B2 RuV / BLYP / cell volume per atom: 14.1 Å³/atom [observed: volume = 13.50 Å³/atom (diffraction)]